Calculated properties

Within SevenNet-l3i5 (machine-learned potential), Cu2SnSiO4 in P-3m1 is found to have a bulk modulus B of 143 GPa. Cd₂ZnSeTe₂ in P3m1 was studied in Stillinger-Weber (force field), where its bulk modulus B equals 49 GPa. Rh in Fm-3m was studied in PBE, where its bulk modulus B equals 257 GPa. In the lab, Rh (Fm-3m) shows a bulk modulus of 270.4 GPa (measurement temperature between 1 and 300 K). Within SevenNet-l3i5 (machine-learned potential), LiNb₄O₅F in P4/mmm is found to have a bulk modulus B of 159 GPa. Within SevenNet-l3i5 (machine-learned potential), Nb₅Al₂C₃ in R-3m is found to have a bulk modulus B of 184 GPa. Within MACE-MPA-0 (machine-learned potential), Ga₃Al₄P₄As₃ in R3m is found to have a bulk modulus B of 85 GPa. cubic Laves phase Au₂Pb was studied in LDA, where its bulk modulus B equals 129 GPa. Within r²SCAN, B1 HfN is found to have a bulk modulus B of 292 GPa. In experiments on HfN (Fm-3m), the bulk modulus is 306 GPa (rock salt). Within MACE-MPA-0 (machine-learned potential), Au4GaAl7 in R3m is found to have a bulk modulus B of 102 GPa. Within r²SCAN+rVV10, MoSeTe in P63mc is found to have a bulk modulus B of 45 GPa. Within rigid-ion Morse (force field), Li₈SnO₆ in P6₃cm is found to have a bulk modulus B of 102 GPa. Within PBEsol, SiSn in P6₃/mmc is found to have a bulk modulus B of 70 GPa. Within PET-OMat-S (machine-learned potential), NbCo in Pm-3m is found to have a bulk modulus B of 177 GPa. BaGa₂ in P4/nmm was studied in r²SCAN, where its bulk modulus B equals 28 GPa. Cs2Ag2Br5I in Fmm2 was studied in PBE, where its bulk modulus B equals 12 GPa. NaYF₄ in R-3m was studied in LDA, where its bulk modulus B equals 66 GPa. CSi₇ in P-43m was studied in r²SCAN, where its bulk modulus B equals 113 GPa. zinc-blende GaSb in F-43m was studied in PBEsol+D3, where its bulk modulus B equals 51 GPa. In the lab, GaSb (F-43m) shows a bulk modulus of 57.8 GPa (zincblende). Within LDA, BiSbSe₂Te in R3m is found to have a bulk modulus B of 45 GPa. In experiments on BiSbSe2Te (alloy, R-3m), the bulk modulus is 46.5 GPa (high-pressure X-ray diffraction). Mg₅STe₄ in I4/mmm was studied in PET-MAD-S 1.6 (machine-learned potential), where its bulk modulus B equals 45 GPa. Within MACE-MPA-0 (machine-learned potential), cubic SrTiO₃ in Pm-3m (initial space group: Pm-3m) is found to have a bulk modulus B of 174 GPa. When SrTiO3 (Pm-3m) is measured, the bulk modulus is 177 GPa (cubic perovskite, resonant ultrasound spectroscopy). Within MACE-MPA-0+D3(BJ) (machine-learned potential), InTe in P6₃/mmc is found to have a bulk modulus B of 23 GPa. As measured, InTe (I4/mcm) has a bulk modulus of 28.7 GPa (high-pressure diffraction). CdAg in Pm-3m was studied in PBEsol, where its bulk modulus B equals 100 GPa. Cd₄S₂SeTe in P3m1 was studied in PBE, where its bulk modulus B equals 45 GPa.